According to r²SCAN, Ba4InNbO8 (C2/m) (6 GPa) has an a-axis length of 13.85 angstrom, a cell parameter along the b axis of 4.080 angstrom, a c of 8.218 angstrom, a ρ of 6.633 g/cm³, an average nearest-neighbor distance of 2.187 angstrom and a shortest bond length from In to its first coordination sphere of 2.040 angstrom.
At the PBE level, InPtAgGa (F-43m) (lattice fixed to that of MgPtAgGa) shows an electronic DOS in a window of about ±0.2 eV centered on the Fermi energy of 0.291 states/eV per atom and a Fermi-surface average of vF of 7.647 10⁵ m/s.
Experiment gives MgSiP2 (I-42d) a volume of 20.65 Å³/atom (diffraction). At the r²SCAN level, MgSiP2 (P3m1) shows an average volume per atom of 21.3 Å³ per atom.
In the lab, unstrained WO3 (monoclinic) shows a band gap of 2.6 eV (approximate value). According to HSE06@PBE, WO3 (Pm-3m) (-3% uniaxial strain along [001]) has a calculated energy band gap of 2.11 eV.